crystal; symmetry; system; method; remark; result; measured
InAg7O4; P2/m, monoclinic; -; PBE+D3(BJ); doubtful: the gap is so narrow that the bands may be inverted; hole effective mass mh* harmonically averaged over directions 0.698 mₑ; -
CoNi3Si4; R3, rhombohedral; -; MACE-MPA-0 (machine-learned potential); -; heat of formation -0.50 eV per atom; -
InAl2P3; I-4m2, tetragonal; on the lattice of InAl2As3; PBEsol; -; "average nearest-neighbor distance 2.493 Å; average P-site bond length (4 nearest neighbors) 2.519 Å"; -
Ca2NiReO6; I4/m, tetragonal; -; PBE+U; -; "unit-cell parameter a 5.435 Å; c lattice constant 7.967 Å"; -
potassium triiodomercurate(II) (KHgI3); Pm-3m, cubic; -; PBEsol; -; volume 41.0 Å3/atom; KHgI3 (Pna21): volume = 46.80 Å³/atom (diffraction)
15R-SiC; R3m; -; PBEsol; -; volume 10.6 Å3/atom; SiC (P3m1): volume = 10.33 Å³/atom (diffraction)
Sn3SiO8; Pmmm; +2% biaxial strain in the (010) plane; PBE; -; volume 11.8 Å3/atom; -
ordered CdS0.6Se0.4; R3m, rhombohedral; -; PBEsol; -; conduction-band effective mass 0.08 mₑ; -
PtPdSn8; C222, orthorhombic; +2% uniaxial strain along [100], other dimensions held; PBE; -; calculated band gap Eg 0.00 eV; -
HfSn2S3Se3; Cm, monoclinic; -; LDA; doubtful: the gap is so narrow that the bands may be inverted; hole effective mass mh* harmonically averaged over directions 0.466 mₑ; -
ordered W0.5Mo0.5O2; Cm, monoclinic; at 3 GPa; HSE06@PBE; -; calculated band gap Eg 1.59 eV; -
CuPt-ordered Ga2AsSb; R3m; -0.75% biaxial strain in the (0001) plane; PBEsol; -; "N(E) within ~0.2 eV of EF 0.025 states/eV per atom; strain energy Es 1.327 meV per atom; mean in-plane normal stress in the tension-positive convention -1.009 GPa"; -
Sr2TiSnO6; I4/m, tetragonal; +0.5% biaxial strain in the (001) plane; PBEsol; doubtful; hole effective mass mh* harmonically averaged over directions 1.721 mₑ; -
MgPbO2; P4/nmm, tetragonal; -; WC; -; calculated minimum direct band gap 1.798 eV; -
graphite (carbon); P63/mmc, hexagonal; +2% biaxial strain in the (0001) plane; LDA; -; "strain energy Es 25.07 meV per atom; mean in-plane normal stress in the tension-positive convention 23.79 GPa"; -
ReSTe; P-6m2, hexagonal; -; LDA (VWN); -; N(E) within ~0.2 eV of EF 0.877 states/eV per atom; -
LuNiFeO4; R3m, rhombohedral; -1% biaxial strain in the (0001) plane; PBE; -; "unit-cell parameter a 3.384 Å; c lattice constant 24.74 Å; density 7.175 g/cc; average nearest-neighbor distance 1.965 Å; shortest Fe–neighbor distance in the first coordination shell 1.880 Å; longest Fe bond length in the first coordination shell 1.955 Å"; -
ordered Sn1.5Ge1.5N4; R3, rhombohedral; -; PET-OMat-S+D3(BJ) (machine-learned potential); -; volume 13.2 Å3/atom; -
Si2CO6; C222, orthorhombic; -; mBJ; -; conduction-band effective mass 0.60 mₑ; -
MoCr3O8; P2/m, monoclinic; -0.8% uniaxial strain along [001]; LAK; -; "N(E) within ~0.4 eV of EF 0.270 states/eV per atom; near-EF spin polarization 79.28 %; maximum site-projected spin moment 2.560 Bohr magnetons"; -
ZrSi3O8; P2/m, monoclinic; -; PBE; doubtful; conduction-band effective mass 0.83 mₑ; -
GaBi; F-43m; on the lattice of GaSb; PET-MAD-S 1.6 (machine-learned potential); -; "polycrystalline longitudinal sound velocity 3.510 km/s; transverse sound velocity vt of the polycrystalline aggregate 1.747 km/s; θD^el 190.1 K"; -
Co3NiAl4; R3, rhombohedral; -0.5% uniaxial strain along [11-20]; MEAM (force field); -; "strain energy Es -5.419 meV per atom; longitudinal stress in uniaxial tension (+) or compression (−) 1.258 GPa"; -
Ca2Cr2O5; Pbam, orthorhombic; +2% biaxial strain in the (001) plane; r2SCAN; not the ground state; total magnetic moment per atom 0.67 μ_B/atom; -